| formula | space group | case | functional | remark | result | measured |
|---|---|---|---|---|---|---|
| Cd6Se5Te | P3m1 | - | r2SCAN | without LO-TO splitting | highest phonon wavenumber at q = 0 (without LO–TO splitting) 198 1/cm | - |
| cubic SnZnCo2 | Fm-3m, no. 225 | +2.4% biaxial strain parallel to (110) | PBEsol+SOC | - | total magnetic moment per atom 0.1 Bohr magnetons per atom | - |
| trigonal Ge2Y2S5 | P-3m1, no. 164 | - | revTPSS | - | hole eff. mass (directional harmonic avg.) 0.804 m₀ | - |
| rhombohedral ZnMg3STe3 | R3m, no. 160 | at the lattice parameters of Cd3ZnSTe3 | HSE06 | - | theoretical bandgap 2.1 eV | - |
| tetragonal silica | I-42d, no. 122 | - | HISS | - | theoretical minimum direct energy gap 8.551 eV | SiO2 (P42/mnm): optical gap 8.75 eV (single crystal, 290 K, optical absorption threshold) |
| Ca6HfO8 | Fm-3m | - | RS-DDH | - | theoretical minimum direct energy gap 6.979 eV | - |
| tetragonal FeCeGe3 | I4mm, no. 107 | uniaxial strain ∥ [001]: +1% | rSCAN | - | ΔE vs. the undeformed cell 0.580 meV per atom; σ (uniaxial, tension positive) 1.489 GPa | - |
| tetragonal ZrYP2 | P4/mmm, no. 123 | - | MACE-MPA-0 (machine-learned potential) | without LO-TO splitting | highest phonon wavenumber at q = 0 (without LO–TO splitting) 340 1/cm | - |
| orthorhombic Bi3Al2In | Imm2, no. 44 | - | r2SCAN | - | crystal density 6.436 g/cm3; average distance from each atom to its closest neighbor 2.780 angstrom; a-axis length 4.594 angstrom; b-axis lattice constant 13.77 angstrom; c 6.491 angstrom; average Bi-site bond length (4 nearest neighbors) 2.813 angstrom | - |
| half-Heusler CuMgSb | - | at the lattice parameters of MgRhSb | r2SCAN | - | mean density of states in a window of roughly ±0.2 eV centred on EF 0.101 states/eV per atom | - |
| ZrScRh10 | C2/m | - | HSEsol | - | theoretical bandgap 0.0 eV | - |
| orthorhombic MoVTi2N2 | Imm2, no. 44 | uniaxial strain ∥ [001]: -3% | MACE-MPA-0 (machine-learned potential) | - | lowest zone-center optical phonon frequency (negative if imaginary) 150.6 1/cm | - |
| monoclinic Zn4BeSe2Te3 | Cm, no. 8 | under 1 GPa pressure | MACE-MPA-0 (machine-learned potential) | - | average volume per atom 25 Å^3/atom | - |
| tetragonal ZnIr2Ge | P4/mmm, no. 123 | - | r²SCAN+SOC | - | mean density of states in a window of roughly ±0.2 eV centred on EF 0.343 states/eV per atom | - |
| orthorhombic GaAgSeTe | I212121, no. 24 | - | PBEsol | - | enthalpy of formation -0.3 eV per atom | - |
| trigonal AlIn2N3 | P3m1, no. 156 | under 15 GPa pressure | HSE06 | - | average volume per atom 13 Å^3/atom | - |